Q: What does PBEsol give for sodium tetrathioantimonate (space group I-43m)?
A: The volume is 22.5 Å³ per atom.
In the lab, Na3SbS4 (P-421c) shows a volume of 23.39 Å³/atom (diffraction).

Task: estimate the PBEsol result for NbW₂Mo₃Co₇ (space group R3m).
Answer: volume 12.5 Å³ per atom

Task: estimate the EAM (force field) result for Ni7Al2 (space group P-3m1).
Answer: volume 12.2 Å³ per atom

Q: What does GFN1-xTB (tight binding) give for Si5GeSn4 (space group R3m)?
A: The volume is 26.4 Å³ per atom.